Simulation summary

Compound & Space group & Method & Average volume per atom [A^3/atom] & measured \\
\hline
Cs$_3$F$_9$K$_2$Pu & P$\bar{3}$m1, trigonal & DFT-r2SCAN & 23 & - \\
AuCrPd$_4$ & C2/m, monoclinic & DFT-r2SCAN & 15 & - \\
ScCrNi4 & F-43m & DFT-r2SCAN & 13 & - \\
Ti2BiAs & P63/mmc & DFT-r2SCAN & 20 & - \\
CoPd & Cmmm, orthorhombic & DFT-r2SCAN & 13 & - \\
Ba4PdAu3 & Pmm2 & DFT-r2SCAN & 33 & - \\
AsCoMg & Pnma, orthorhombic & DFT-r2SCAN & 15 & - \\
CuNi$_2$Pd$_3$ & P4/mmm, tetragonal & DFT-r2SCAN & 13 & - \\
Cd$_3$Na$_2$O$_4$ & C2/m, monoclinic & DFT-r2SCAN & 14 & - \\
FeScSi$_2$Zr & C2/m, monoclinic & DFT-r2SCAN & 16 & - \\
C$_{20}$H$_{12}$F$_4$N$_2$ & P2$_1$/c, monoclinic & r2SCAN+rVV10 & 10 & - \\
Ba2SnS4 & Pna21 & r2SCAN+rVV10 & 30 & volume = 29.54 Å³/atom (diffraction) \\
Al$_4$Au$_3$La$_2$Zr & P$\bar{4}$m2, tetragonal & DFT-r2SCAN & 22 & - \\
Al$_3$Ge$_2$La$_3$Pt & P$\bar{6}$2m, hexagonal & DFT-r2SCAN & 23 & - \\
Br$_6$Cs$_2$NaNb & Fm$\bar{3}$m, cubic & r2SCAN+rVV10 & 33 & - \\
CuGdSrTe$_3$ & Cmcm, orthorhombic & r2SCAN+rVV10 & 30 & - \\